Calculated properties

Compound	Space group	Case	Method	Cell volume per atom [Å3/atom]	lab value
BaMgAu2In2	P-3m1, no. 164	-	r²SCAN	26	-
Zn5Se3STe	Cm	-1% biaxial strain in the (001) plane	LDA	22	-
NaDyS2	R-3m, no. 166	+1% biaxial strain in the (11-20) plane	GGA-PBEsol	22	-
NiAu	P4/nmm, no. 129	at 8 GPa	r²SCAN+rVV10	13	-
NaMg2Cd2P3	R-3m, no. 166	-	r²SCAN	22	-
In2AlGa3P6	P1	-	PET-OMAD-S (machine-learned potential)	22	-
hafnon (hafnium silicate)	-	+2% biaxial strain in the (100) plane	PET-MAD-S 1.6 (machine-learned potential)	11	unstrained HfSiO4 (I41/amd): volume = 10.73 Å³/atom (diffraction)
Li3Te2	P4mm, no. 99	-	SevenNet-0 (machine-learned potential)	23	-
Hf3ZrCN3	Pm-3m, no. 221	-	SOGGA	12	-
MnGa4	Im-3m, no. 229	+1% biaxial strain in the (001) plane	r²SCAN+rVV10	17	-
HfRhPdZn	I-4m2, no. 119	-	LDA	15	-
SrCa3Te2S2	Cmmm, no. 65	-	PET-MAD-S 1.6 (machine-learned potential)	29	-
germanium phosphide (GeP)	R-3m, no. 166	-	r²SCAN+D3(BJ)	22	GeP (C2/m): volume = 20.75 Å³/atom (90 K, diffraction)
Ta2W2Ru	Fmmm	-	MACE-MPA-0 (machine-learned potential)	16	-
MgCuZn2	I4/mmm, no. 139	-	r²SCAN	14	-
ScTiRh	P4/nmm, no. 129	-	GGA-PBEsol	17	-